Computed values

1. NaY₃CuAu₃Si₄ (space group P6₃/mmc): PBEsol K0 87 GPa
2. Mg₈InBi₆ (space group R3̄): r²SCAN+rVV10 theoretical density 6.13 g/cm³, energy above the lowest-energy combination of other phases 30 meV atom⁻¹, E_coh 2.41 eV/atom, DOS(EF) 0.28 per eV per atom
3. NaBaCuSe₂ (space group Fddd), (115) surface: r2SCAN specific surface energy 0.31 J m-2
4. ZnAl₂SiO₆ (space group R3): r²SCAN+U volume 8.6 Å3/atom
5. Ba₃BiO₅ (space group Pmn2₁): G0W0 with spin-orbit coupling calculated bandgap 3.32 eV
6. Ag2SiS3 (space group C2/m): HSE06 calculated bandgap 2.46 eV
7. SrCuIn (space group Pnma): r2SCAN magnetic moment per atom 0.00 μB/atom
8. YThSi₂ (space group Pmma): r2SCAN magnetic moment per atom 0.00 μB/atom
9. LaAlN₂ (space group P3₁21), (022̄1) surface: r²SCAN+rVV10 (remark: may be polar) specific surface energy 1.98 J m-2
10. marcasite lithium superoxide: r²SCAN+rVV10 energy of the lowest non-ferromagnetic order relative to the ferromagnetic state -19.9 meV per magnetic atom
11. zinc-blende ZnSe (space group F-43m), (110) surface: r²SCAN+rVV10 electron affinity at the semilocal level 4.06 eV, ionisation potential from a semi-local functional 5.93 eV; vs measured: electron affinity = 4.12 eV ((110) face, photoemission ionisation energy minus band gap), ionisation energy = 6.82 eV ((110) face, photothreshold)
12. CaCuAl (space group Imma), (011) surface: r2SCAN workfunction 2.41 eV
13. MgHgTe2 (space group R-3m), (01-12) surface: r²SCAN+rVV10 workfunction 5.22 eV
14. CaPbS₂ (space group I4₁/amd): r²SCAN+rVV10 K0 62 GPa
15. Mn₂ZrO₆ (space group Pbcn): r2SCAN maximum atomic magnetic moment μ_max 2.39 Bohr magnetons, magnetization 0.00 T, energy of the lowest non-ferromagnetic order relative to the ferromagnetic state -37 meV per magnetic atom
16. Al38VN39 (space group P31m): r2SCAN K0 210 GPa
17. InBrF2 (space group P42/mnm): r2SCAN theoretical density 5.15 g/cm³, energy above the lowest-energy combination of other phases 26 meV atom⁻¹, E_coh 3.54 eV/atom
18. HgIn₁₅O₂₄ (space group P1̄): r2SCAN volume 13.2 Å3/atom
19. Er2SiO5 (space group P21/c): r2SCAN ε(0) 12.6
20. Pb₂HfO₆ (space group Pbcn), (101) surface: r2SCAN specific surface energy 1.36 J m-2
21. CaRe₉Ru₅₀ (space group Pm): r2SCAN shear elastic modulus 194 GPa, Young's modulus 487 GPa
22. nickel dinitrate (space group P1̄), (11̄0) surface: r²SCAN+U+rVV10 E_vac − E_VBM 7.80 eV
23. Ru₇IrB₁₆ (space group Pmm2), (120) surface: r2SCAN specific surface energy 1.95 J m-2
24. neodymium orthotantalate (space group I4₁/a): HSE06 (remark: 4f levels left out) calculated bandgap 6.26 eV